PBE0@PBE gives monoclinic hafnium(IV) oxide in P2₁/c a calculated VBM–CBM gap of 6.59 eV. Measurements on it find a band gap of 5.7 eV (monoclinic).
r²SCAN+D3(BJ) predicts that HfZrS₃Te in Cm (remark: doubtful: the gap is so narrow that the bands may be crossed or inverted) has a calculated VBM–CBM gap of 0.04 eV.
DFT (PBEsol) gives Pt3ZnS4O2 in Amm2 a calculated VBM–CBM gap of 0.00 eV.
DFT (PBE) predicts that the (100) face of orthorhombic strontium zirconium trioxide in Pnma (thickness t = 11.6 Å) has a calculated VBM–CBM gap of 3.67 eV.
DFT (PBE) gives the (110) face of YScInN₃ in I4mm (thickness t = 9.5 Å) a calculated VBM–CBM gap of 0.74 eV.
HSE06@PBE predicts that BaZrS₃ (barium zirconium trisulfide) in P3m1 has a calculated VBM–CBM gap of 2.28 eV. As measured, BaZrS3 (Pnma) has a band gap of 1.92 eV (single crystal, 295 K, band-to-band photoluminescence).
r²SCAN+rVV10 gives the (100) face of tetragonal barium iron arsenide (thickness t = 5.9 Å) (remark: doubtful) a calculated VBM–CBM gap of 0.00 eV. In the lab, bulk BaFe2As2 (phase not stated) shows a band gap of 0 eV (a metal, no gap).
PW91 predicts that an ultrathin sheet of Pt₂Se₃S has a calculated VBM–CBM gap of 1.43 eV.
AM05 gives the (100) face of Mg₅SSe₃Te in Imm2 (thickness t = 4.3 Å) a calculated VBM–CBM gap of 2.80 eV.
PBEsol+D3(BJ) predicts that the (010) surface of Au3In2Bi in C2/m (5.4 Å film) has a calculated VBM–CBM gap of 0.00 eV.
PBE+D4 gives monoclinic gallium sesquioxide a calculated VBM–CBM gap of 2.27 eV. Experimentally, it has a band gap of 4.8 eV (β, 298 K).
optB88-vdW predicts that MnP-type nickel monogermanide has a calculated VBM–CBM gap of 0.00 eV.